Computed values

Compound; Symmetry; System; Method; Result; measured
wurtzite CdSe; P63mc; -1.5% biaxial strain in the (11-20) plane, other dimensions held; hybrid DFT (HSE06); calculated smallest direct gap 1.641 eV; unstrained CdSe (α, P63mc): band gap = 1.74 eV (298 K)
ordered GaAs0.5Sb0.5; Cm; -3% uniaxial strain along [100]; hybrid DFT (HSE06); calculated smallest direct gap 0.810 eV; unstrained GaAs0.5Sb0.5 (alloy, F-43m): band gap = 0.81 eV
AgAuCuNbTe4; P222; -; r²SCAN+SOC; calculated smallest direct gap 1.419 eV; -
ordered BaCa2PSb0.5As0.5; I4mm; -; hybrid DFT (HSE06); calculated smallest direct gap 2.513 eV; -
Li2AlGaSe4; I-4; -; DFT-PBEsol; calculated smallest direct gap 2.502 eV; -
InGaAl2N4; R-3m; -; DD-RSH-CAM; calculated smallest direct gap 4.214 eV; -
CuGa3As2Te2; P-4m2; -; GW (G₀W₀@r²SCAN); calculated smallest direct gap 0.715 eV; -
CaRuO4; I41/a; +0.5% biaxial strain in the (001) plane; hybrid DFT (HSE06); "calculated smallest direct gap 2.224 eV; largest spin moment on one atom 0.948 μB; energy relative to the unstrained cell 0.327 meV/atom; mean in-plane stress, positive in tension 0.805 GPa"; -
BeHgS2; P-4m2; -0.75% uniaxial strain along [001]; vdW-DF3-opt2; calculated smallest direct gap 1.033 eV; -
ordered Ga0.8Al0.2As; Imm2; -; hybrid DFT (HSE06); calculated smallest direct gap 1.623 eV; Ga0.8Al0.2As (alloy, F-43m): band gap = 1.76 eV (film, low temperature, -400 mV bias, photocurrent onset)
GaO; Imm2; -; BLYP; calculated smallest direct gap 1.544 eV; -
ordered Sc0.5Al0.5N; I41/amd; +1.5% biaxial strain in the (001) plane; PBE0; calculated smallest direct gap 2.820 eV; -
AgCd2AlSe4; I-42m; -; hybrid DFT (HSE06); calculated smallest direct gap 1.810 eV; -
ordered Sc0.25In0.5Al0.25N; R3m; +2% biaxial strain in the (0001) plane, other dimensions held; hybrid DFT (HSE06); calculated smallest direct gap 2.617 eV; -
RbBC; P63/mmc; -; hybrid DFT (HSE06); calculated smallest direct gap 1.125 eV; -
Li2ZnI4; Cmmm; -; HISS+SOC; calculated smallest direct gap 3.066 eV; -
cubic Hf3N4; I-43d; -1.5% uniaxial strain along [110]; HISS; "calculated smallest direct gap 2.404 eV; energy relative to the unstrained cell 2.685 meV/atom; uniaxial stress, positive in tension -5.574 GPa"; unstrained Hf3N4 (I-43d): band gap = 2.05 eV (soft X-ray absorption and emission spectroscopy)
Ba2MgBi2; Cmc21; -; DD-r²SCANH; calculated smallest direct gap 1.204 eV; -
SiO2; I-42d; +2% uniaxial strain along [110]; hybrid DFT (HSE06); calculated smallest direct gap 7.496 eV; unstrained SiO2 (P42/mnm): optical gap = 8.75 eV (single crystal, 290 K, optical absorption threshold)
β-GaS; -; -; sX-LDA; calculated smallest direct gap 2.244 eV; smallest direct gap = 3.05 eV
orthorhombic Ba2In2O5; -; -; B3LYP; calculated smallest direct gap 2.538 eV; optical gap = 2.94 eV (at an unstated temperature, by diffuse reflectance spectroscopy, on a polycrystal)
Li3Ti3Ir3SnSi2; Imm2; -; r²SCAN+D3(BJ)-ATM+SOC; calculated smallest direct gap 1.325 eV; -
LiAgGa2Te4; I-4; +1.2% uniaxial strain along [110]; hybrid DFT (HSE06); "calculated smallest direct gap 1.892 eV; energy relative to the unstrained cell 0.557 meV/atom; uniaxial stress, positive in tension 0.487 GPa"; -
Ba2SrSeO6; Fm-3m; on the lattice of Ba2CaSeO6; MN12-SX; calculated smallest direct gap 5.562 eV; -
wurtzite MgSe; P63mc; +1.2% biaxial strain in the (10-10) plane; RS-DDH; calculated smallest direct gap 4.027 eV; unstrained MgSe (zinc blende, F-43m): band gap = 4.05 eV (300 K)
Cs2NaInI4; P2/m; +3% biaxial strain in the (001) plane; r²SCANh; calculated smallest direct gap 3.700 eV; -
ordered In0.75Al0.25As0.5P0.5; P3m1; -; HSE12+SOC; calculated smallest direct gap 1.423 eV; -
GaPSSe3; P1; +1.5% biaxial strain in the (001) plane, other dimensions held; AM05; calculated smallest direct gap 1.973 eV; -
H2CdO2; Cm; +1% biaxial strain in the (001) plane; GW (G₀W₀@PBEsol); calculated smallest direct gap 3.446 eV; -
pyrite-type GeN2; -; +1% biaxial strain in the (001) plane; hybrid DFT (HSE06); calculated smallest direct gap 4.155 eV; -
stannite Cu2CdGeSe4; -; -3.6% biaxial strain in the (001) plane; PBE0+SOC; "calculated smallest direct gap 1.530 eV; energy relative to the unstrained cell 14.83 meV/atom; mean in-plane stress, positive in tension -2.907 GPa"; unstrained Cu2CdGeSe4 (I-42m): band gap = 1.29 eV (300 K)
ScAlPAs; Cm; -; GW (G₀W₀@r²SCAN); calculated smallest direct gap 2.237 eV; -